Crystal; Space group; Case; experiment; Method; Result
BaCo2(PO4)2; R-3, #148; -; -; HSE06; "high-frequency dielectric constant 3.07; index of refraction (n) 1.75; Δn 0.038; sub-bandgap reflectance 0.075; electronic part of the polarisability (αel) 15.5 Å³ per formula unit"
BaZnF4; Cmc21; -; -; r2SCAN; static εr 12.1
YCuSnSe2S; Cmcm; electrons; -; r2SCAN+SOC; "absolute Seebeck coefficient S(T = 600 K) at doping level N = 1e+18 cm⁻³ -690 μV/K; absolute Seebeck coefficient S(T = 600 K) at doping level N = 1e+19 cm⁻³ -492 μV/K; absolute Seebeck coefficient S(T = 600 K) at doping level N = 1e+20 cm⁻³ -298 μV/K; absolute Seebeck coefficient S(T = 600 K) at doping level N = 1e+21 cm⁻³ -123 μV/K"
Bi2ZnPtO6; P21/c, #14; -; -; r2SCAN; "frequency of the most intense IR-active phonon 359 cm^-1; IR intensity of the most intense mode 1117 km/mol; total intensity of the IR-active modes 8231 km/mol; maximum polar-mode LO frequency ωLO 607 cm^-1"
NaGdMgWO6; P21, #4; -; -; r2SCAN and HSE06; "elastic stiffness C44 80.3 GPa; elastic stiffness C55 78.9 GPa; elastic stiffness C66 78.9 GPa; elastic stiffness C15 4.1 GPa; elastic stiffness C25 -1.2 GPa; elastic stiffness C35 6.5 GPa"
ordered LiTa0.125Nb0.875O3; R3, #146; evaluated at temperature T = 300 K; -; r2SCAN; "frequency ω at which the normalized cumulative κL reaches 50% 72 cm^-1; frequency ω at which the normalized cumulative κL reaches 90% 192 cm^-1"
KLiS; P4/nmm, #129; evaluated at temperature T = 300 K; -; r2SCAN; "median phonon MFP for thermal transport 15 nm; median group velocity of heat-carrying phonons 2.9 km/s; median phonon scattering time for heat-carrying modes 4.7 ps"
Li4(BH4)(NH2)3; I213; -; volume 8.44 Å³/atom (293 K, diffraction); r2SCAN; volume 8.0 Å³ per atom
weberite-type Cd2Sb2O7; -; -; -; r2SCAN; "frequency of the most intense IR-active phonon 721 cm^-1; IR intensity of the most intense mode 1051 km/mol; total intensity of the IR-active modes 7800 km/mol; maximum polar-mode LO frequency ωLO 838 cm^-1"
Cu2HgSnSe3S; Cm, #8; -; -; r2SCAN; "first moment of the normalized phonon density of states 140 cm^-1; ΘD from the first moment of the phonon DOS 268 K; max. phononic bandgap width 29 cm^-1; energy of zero-point lattice vibrations 26.0 meV per atom; heat capacity per unit mass at constant volume and 298 K 0.266 J/g·K"
NiAs-type BaO; P63/mmc; -; -; r2SCAN; "Ba-projected mean phonon frequency 103 cm^-1; O-projected mean phonon frequency 248 cm^-1"
ScAlTeO6; P-31c, #163; -; -; r2SCAN; "high-frequency dielectric constant 3.81; phonon contribution to the static permittivity 9.56; index of refraction (n) 1.95; Δn 0.046; sub-bandgap reflectance 0.104; electronic part of the polarisability (αel) 11.2 Å³ per formula unit"
La3NS3; Pnma; at 600 K; -; r2SCAN; "phonon thermal conductivity 1.1 W m⁻¹ K⁻¹; isotopically pure κph 1.1 W m⁻¹ K⁻¹; κ_lat (grain size 100 nm) 0.99 W m⁻¹ K⁻¹; lattice component of thermal diffusivity 0.68 mm²/s; constant-volume heat capacity 1.66 MJ/(m³ K); heat-capacity-weighted mean anharmonic linewidth relative to frequency (%) 4.3"
Sr3BiRhO6; R-3c, #167; evaluated at temperature T = 300 K; -; r2SCAN; "median phonon MFP for thermal transport 25 nm; median group velocity of heat-carrying phonons 2.5 km/s; median phonon scattering time for heat-carrying modes 8.9 ps"
Sr2ZnAs2; Cmc21, #36; evaluated at temperature T = 600 K; -; r2SCAN+rVV10; "median heat-carrier speed in the most thermally conductive direction 1.9 km/s; median relaxation time of heat-carrying phonons along the highest-κ direction 3.4 ps"
NiV2O6; P-1, #2; evaluated at temperature T = 300 K; -; r2SCAN+U; "force from third-order IFCs as % of that from second-order IFCs at classical thermal displacements 15; four-phonon scattering as a percentage of all scattering of heat-carrying phonons 5; off-diagonal contribution to lattice thermal conductivity in percent 9"